Simulation summary

## monoclinic HfO2, (001) surface, 5.2 Å thick film
DFT-PBE results
remark: doubtful: it includes the strain energy of another functional's geometry
surface energy: 1.16 J/m2

## Ga1 O6 Sr2 V1 in Fm-3m, neutral Ga vacancy (Vac_Ga), 40 atoms per supercell
DFT-PBEsol results
mean outward shift of the defect site's first shell of neighbours: 0.074 Å
largest shift of a host atom: 0.094 Å

## zinc-blende CdS in F-43m
DFT-r2SCAN results
volume: 25.4 Å³/atom
expt.: volume 24.81 Å³/atom (diffraction)

## Ag1 Co1 O2 in R-3m, (11-20) surface, 5.7 Å thick film
DFT-r2SCAN results
remark: doubtful: it includes the strain energy of another functional's geometry
surface energy: 1.63 J/m2

## N1 Nb1 Ta1 in P31m, neutral Ta vacancy (VTa), 27-atom supercell, referenced to the pure elements
DFT-PBE results
formation energy: 2.61 eV

## Li1 Sc1 Te2 in R3m, (11-20) surface, 9.2 Å thick film
DFT-HSE06 results
ionization potential: 5.17 eV

## LaAg2 in Imma, (110) surface, 4.0 Å film
DFT-PBEsol results
density of states within about 0.2 eV of the Fermi level: 0.814 states/eV per atom

## In1 Mg1 in P4/mmm, (110) surface, 6.9 Å thick film
DFT-PBE results
work function: 3.85 eV

## Al2 Li1 Na1 O4 in C2/m, (010) surface, 4.3 Å thick film
DFT-PBE results
theoretical band gap: 2.42 eV

## Na1 O3 Ta1 in R3c
DFT (LDA) results
volume: 11.6 Å³/atom
expt.: Na1 O3 Ta1 (Pnma): volume 11.74 Å³/atom (diffraction)

## CV2 in P-3m1
DFT-PBEsol results
formation energy: -0.50 eV/atom
expt.: CV2 (phase not stated): formation enthalpy -146 kJ/mol, or -0.504 eV/atom (298 K)

## Cd1 H4 O4 Zn1 in P2/m, atomically thin sheet, number of layers: 2
DFT-r2SCAN results
ionization potential: 4.26 eV

## MgZnO2 in Pmn21, (100) surface, 8.3 Å film
PBE+D3 results
electron affinity: 3.78 eV

## B1 N1 in P-6m2
PET-OMAD-S (machine-learned potential) results
remark: doubtful: it includes the strain energy of another functional's geometry
formation energy: -1.36 eV/atom
expt.: B1 N1 (hexagonal, P63/mmc): formation enthalpy -60.7 kcal/mol (298 K, combustion calorimetry)

## N2 Si1 Zn1 in R3m, Ga replacing Zn (GaZn), biaxially strained by +0.8% in the ordered crystal's own (0001) plane, 1 out of 7
PBE+D3(BJ) results
lattice constant a: 3.084 Å
lattice constant c: 15.44 Å
mean distance from the doped site to its 4 nearest neighbours: 1.927 Å
change in volume per atom: -0.368 %

## Ta1 W2 in Fmmm, (001) surface, 13.5 Å thick film
DFT-r2SCAN results
remark: doubtful: it includes the strain energy of another functional's geometry
surface energy: 3.50 J/m2

## rock-salt HfC in Fm-3m, V substituting for Hf, 1 in 16
DFT-PBE results
density of states within about 0.4 eV of the Fermi level: 0.189 states/eV per atom

## Ag2 Ga1 In1 Te4 in I-4, Sn replacing Ga (SnGa), 1 out of 4
HSEsol results
remark: doubtful
net spin moment of the cell: 1 μB

## chalcopyrite MgSnP2, neutral Mg vacancy (VMg), 32-atom supercell, referenced to the pure elements
DFT-r2SCAN results
formation energy: 4.42 eV

## orthorhombic GeS in Pnma, sheet, 3 layers
rev-vdW-DF2 results
mean distance to the nearest neighbour: 2.445 Å
height between the outermost atoms: 13.18 Å
mean spacing of the layers: 5.275 Å

## InGaSSe in R3m
SevenNet-0+D3(BJ) (machine-learned potential) results
bulk modulus: 30 GPa

## Hg3 Mg1 Te5 Zn1 in Imm2
PET-OMat-S (machine-learned potential) results
volume: 34.8 Å³/atom

## ordered In0.5Ga0.5S in R3m, atomically thin sheet, number of layers: 4
PBE+D3(BJ) results
mean distance to the nearest neighbour: 2.446 Å
height between the outermost atoms: 28.63 Å
mean spacing of the layers: 7.896 Å

## Ge1 Hf2 in I4/mcm, neutral Hf vacancy (VHf), 24 atoms per supercell
DFT-PBE results
density of states within about 0.4 eV of the Fermi level: 0.674 states/eV per atom